Computed values

We ran LAK on r²SCAN geometries on an O atom (bonded to 4 Ga; 3.10 Å from the defect) at interstitial H (charge +1; as a hydroxyl; nearest metals Ga at 2.5 Å, Ga at 2.5 Å, Ga at 2.7 Å, Ga at 3.3 Å and Ga at 3.5 Å) in a-In-Ga-O (cation ratio In:Ga = 1:2) (remark: such values missed their lab check; a learned potential made the glass) and found that its electric quadrupole coupling constant C_Q of the O-17 nucleus is 1.92 MHz. We ran PBEsol on the band of the Hf-O stretch of O bonded to C and Hf (mixed with the motion of the slab's own bonds; one mode per cell) at the reacting site after the step O-H* + Hf(OMe)4 → O-Hf(OMe)3* + MeOH on α-Al₂O₃(0001) (hydroxylated, bridging OH: 15.3 nm⁻²) (in-plane cell area of 1.4 nm²) (remark: not checked against measurements; the product may have lower forms; less sure, as it couples to atoms that were held) and found that its IR intensity per cell with the field normal to the surface is 5.5 km/mol. When one He atom in amorphous HfSiO₄ network (most stable site in a single supercell, center 3.36 Å from the nearest unperturbed host atom, shortest guest–host distance d(He–O) = 3.36 Å, static) is calculated with r²SCAN+rVV10 (remark: a learned potential made the glass), the net Bader charge of the helium atom is -0.01 e, the largest atomic displacement u_max (glass atoms only) is 0.02 Å and the distortion energy of the glass matrix is 0.00 eV. When randomly placed Al atoms on Cu sites in Cu3Al (space group Pmmn) (6.2 per 100 lattice sites, or 8% of the Cu sites) is calculated with PBEsol, the calculated density is 7.08 g/cm³ and the volume change relative to the perfect crystal with the same number of lattice sites (uncertainty at least 0.5 percentage points) is 2.6 %. We ran CCSD(T)//ωB97X-D3(BJ) on the gas-phase dissociative ionization e⁻ + Sn(NMe2) → Sn + NMe2⁺ + 2 e⁻ (remark: not checked against measurements; an atom's spin-orbit lowering may be too small; a ground state's spin is unsure; the ion is taken intact, though it has a lower isomer) and found that its thermochemical threshold at 0 K is 11.52 eV. When the Al vacancy on Al-terminated D023 Al3Zr(001) (unreconstructed surface, lowest-energy termination) is calculated with RPBE (remark: not checked against measurements; this ideal face wouldn't be stable in equilibrium), the effective formation energy for the stoichiometric composition of the bulk at 300 °C, relative to that bulk is 0.32 eV. When titanium diboride (space group P6/mmm, no. 191) is calculated with r2SCAN, the incompressibility is 263 GPa. As measured, TiB2 (P6/mmm) has a bulk modulus of 260 GPa (powder, high-pressure X-ray diffraction). When a near-interface As dangling bond backed by Al, Ga and In (one each) in an Al₂O₃ on As-terminated In₀.₅Ga₀.₅As(001) stack (1.1 Å into the In0.5Ga0.5As from interface 1, the upper As-terminated (001) face of In0.5Ga0.5As against Al2O3, total charge +1, reaction: As-H + H on an anion → bare As + H2) is calculated with HISS + transition-state theory with a kT/h prefactor (remark: one path at one site in one model; the bonds that change differ from those named; not checked against measurements), the order of magnitude, log10(k/s⁻¹), of the forward rate with zero-point vibrational energy correction at 125 °C is -1.3, the order of magnitude, log10(k/s⁻¹), of the forward rate with zero-point vibrational energy correction at 400 °C is 4.7, the log10 of the ZPE-corrected reverse rate constant in s⁻¹ at 125 °C is 1.6 and the log10 of the ZPE-corrected reverse rate constant in s⁻¹ at 400 °C is 6.5. When the etch step (*O)3SiF + H2S(g) → (*O)2SiF(SH) + *OH (H2S breaking the Si-O back bond) on amorphous SiO2 with 4.1 OH per nm² (at the Si that starts bonded to F at 1.58, O at 1.60, O at 1.61 and O at 1.63 Å, whose 1.63 Å bond breaks, 1.45 nm² cell) is calculated with r²SCAN+rVV10 (remark: one patch of a glass that a learned potential made; one site of one small amorphous model; the reference surface relaxed to a lower form; the surface is metastable, as it has a lower form), the change in outward dipole moment per cell from the initial surface to the adsorbed products is 0.50 e Å. We ran r²SCAN+rVV10 on GeH₄ on clean Pt(111) (coverage 0.94 per nm², reacted: split into GeH (on Pt) and 3 × H (on Pt), 3 Ge-H bonds opened) and found that its shortest Ge-Pt bond length between adsorbate and surface is 2.37 Å and its shortest H-Pt bond length between adsorbate and surface is 1.83 Å. When Rh on C's site in C (space group Fd-3m) (charge +1, no free-carrier scattering) is calculated with PBEsol (partly with r²SCAN force constants) + T-matrix and Boltzmann transport (remark: the same calculation in r2SCAN missed its lab check on dopants that give free carriers; from a small supercell, whose images affect the defect strongly), the κph (T = 300 K, n_def = 1 × 10¹⁷ cm⁻³) is 2280 W/(m·K), the κL at room temperature with 1 × 10¹⁸ defects/cm³ is 2140 W/(m·K), the 300 K lattice thermal conductivity at a defect density of 1E19 cm-3 is 1550 W/(m·K) and the lattice thermal conductivity at room temperature for a defect concentration of 1 × 10²⁰ cm⁻³ is 551 W/(m·K). When a Zn atom (bonded to 4 O; 3.10 Å from the defect) at an O vacancy holding two H (charge +2; as one H on metal and a hydroxyl; the missing O was bonded to 2 In and 2 Zn; nearest metals Zn at 1.8 Å, Zn at 2.3 Å, In at 2.5 Å, In at 2.6 Å and Zn at 2.8 Å) in a-In-Zn-O (cation ratio In:Zn = 1:3) is calculated with LAK on r²SCAN geometries (remark: such values missed their lab check; a learned potential made the glass), the ⁶⁷Zn quadrupolar coupling constant C_Q is 17.2 MHz.